According to GGA-PBEsol, Ta5Mn4Fe (P4/mmm) has a lowest optical phonon frequency at Γ (imaginary shown as negative) of 52.50 cm^-1.
In the lab, unstrained RhIn3 (P42/mnm) shows a = 6.983, c = 7.111 Å (single crystal, single-crystal XRD). At the r²SCAN level, RhIn3 (P42/mnm) (+2.25% biaxial strain in the (110) plane) shows a lattice parameter a of 7.062 angstrom, a unit-cell parameter c of 7.349 angstrom, a crystal density of 8.112 g cm⁻³, a mean nearest-neighbour (NN) spacing of 2.677 angstrom, a shortest In–neighbor distance in the first coordination shell of 2.629 angstrom and a longest In–X distance (X = first-shell neighbor) of 2.819 angstrom.